Calculated properties

When unstrained CeRu2Si2 (tetragonal, I4/mmm) is measured, the band gap is 0 eV (a metal, no gap). We ran RPBE on CeRu2Si2 (I4/mmm, No. 139) ((001) plane strained biaxially by -1.5%) and found that its theoretical band-gap energy is 0.0 eV.
When VSiC2 (P63mc, No. 186) (uniaxial [1-100] strain of -2.25%, laterally clamped) is calculated with r2SCAN+rVV10, the density of electronic states g(E) within roughly 0.2 eV on either side of the Fermi level is 0.456 states/eV per atom.
When CdHgTe2 (P-4m2) (at 4 GPa) is calculated with GGA-PBEsol (remark: without LO-TO splitting), the maximum zone-center phonon frequency (no LO-TO splitting) is 172 cm-1.
When rock-salt GeC (Fm-3m) is calculated with PET-OMat-S (machine-learned potential), the ΔE relative to Cm is 510.7 meV per atom.
When Sc3GaO6 (R3, No. 146) (+3% (11-20) biaxial strain, out-of-plane dimension fixed) is calculated with r²SCAN, the effective mass of electrons is 1.69 m_e.
We ran EAM (force field) on CoPd (P-6m2, No. 187) (-1.5% [0001] uniaxial strain) and found that its strain energy is 1.669 meV per atom and its uniaxial stress σ (positive in tension) is -2.707 GPa.
When Al2PAs (P3m1) (+3% biaxial strain in the (0001) plane) is calculated with GFN1-xTB (tight binding), the strain energy is 16.67 meV per atom and the mean in-plane normal stress in the tension-positive convention is 3.893 GPa.
When InGaAl2O6 (R3, No. 146) (75% unlike-species pairs, R3 ordering) is calculated with r²SCAN, the unit-cell edge length a is 5.026 Å, the lattice constant c is 13.41 Å, the ρ_calc is 5.679 g/cm^3 and the average distance from each atom to its closest neighbor is 1.920 Å.
When Ba2OCl2 (Ibam, No. 72) is calculated with MACE-MPA-0 (machine-learned potential) (remark: without LO-TO splitting), the maximum zone-center phonon frequency (no LO-TO splitting) is 402 cm-1.
When a 2D form of Hf4ZrSe10 (in-plane ε_xx = ε_yy = +4.8%) is calculated with r²SCAN, the strain energy is 47.76 meV per atom and the mean in-plane 2D stress (positive = tensile) is 3.545 N/m.
As measured, unstrained ZnS (4-layer polytype, P63mc) has a volume of 19.81 Å³/atom (diffraction). We ran GGA-PBEsol on 18R-ZnS (+0.5% [0001] uniaxial strain) and found that its cell volume per atom is 19 A^3/atom.
When Ti2Si3C5 (P3m1, No. 156) (+1% [0001] uniaxial strain) is calculated with GGA-PBEsol (remark: doubtful), the average high-frequency dielectric constant is 11.86 and the long-wavelength index of refraction (isotropic average) is 3.444.
We ran CHGNet 0.3.0 (machine-learned potential) on HfZr2N3 (P-3m1) (+0.75% uniaxial strain along [0001]) and found that its strain energy is 0.282 meV per atom and its uniaxial stress σ (positive in tension) is 0.919 GPa.
We ran GGA-PBE on HfNb3O8 (C2/m, No. 12) and found that its cell volume per atom is 12 A^3/atom.
We ran SCAN on Hf3W3Al2C4 (P3m1, No. 156) and found that its density of electronic states g(E) within roughly 0.4 eV on either side of the Fermi level is 0.379 states/eV per atom.
When WCu5 (R-3c, No. 167) is calculated with DFT-LDA, the cell volume per atom is 12 A^3/atom.
When HfZr3O8 (Pmm2) (+0.5% biaxial strain in the (010) plane) is calculated with GGA-PBE, the largest Hf–ligand distance in the first coordination shell is 2.073 Å and the ε_zz (z normal to the (010) plane) is -0.394 %.
When Ga8Se5S3 (Cm, No. 8) (-3.6% (100) biaxial strain, out-of-plane dimension fixed) is calculated with r2SCAN+D3(BJ) (remark: doubtful), the strain energy is 29.73 meV per atom.
When Pb2CdSSe2 (Immm, No. 71) is calculated with MACE-MPA-0 (machine-learned potential), the bulk modulus is 47 GPa.
Measurements on Sn (I41/amd) find a shear modulus of 19 GPa (single crystal), a longitudinal speed of sound of 3.32 km/s (298 K) and a transverse speed of sound of 1.67 km/s (293 K, isotropic solid). Measurements on Sn (tetragonal, I41/amd) find a Poisson's ratio of 0.33 (298 K). Measurements on Sn (β, I41/amd) find a Young's modulus of 49.9 GPa (293 K). We ran SevenNet-0 (machine-learned potential) on fcc Sn and found that its Voigt–Reuss–Hill shear modulus is 3.89 GPa, its isotropic Young's modulus in the Voigt–Reuss–Hill (VRH) scheme is 11.37 GPa, its ΔE relative to I4/mmm is -11.74 meV per atom, its ν_VRH is 0.461, its isotropic aggregate V_P is 2.752 km/s and its polycrystalline transverse sound velocity is 0.743 km/s.
We ran GGA-PBEsol on Ta2TiVC4 (Pmmm) (+1.6% biaxial strain in the (010) plane) and found that its largest C–ligand distance in the first coordination shell is 2.227 Å and its ε_zz (z normal to the (010) plane) is -0.508 %.
When Ni2SiAs (Pmn21) is calculated with DFT-LDA, the E_form is -0.4 eV/atom.
We ran PET-OMat-S (machine-learned potential) on HgZnTe2 (P3m1, No. 156) (uniaxial [0001] strain of +1.5%, laterally clamped) (remark: without LO-TO splitting) and found that its maximum zone-center phonon frequency (no LO-TO splitting) is 155 cm-1.
We ran HSE06@PBE on SnCdO2 (P4mm, No. 99) (with the lattice vectors of SnZnO2) and found that its theoretical band-gap energy is 1.0 eV.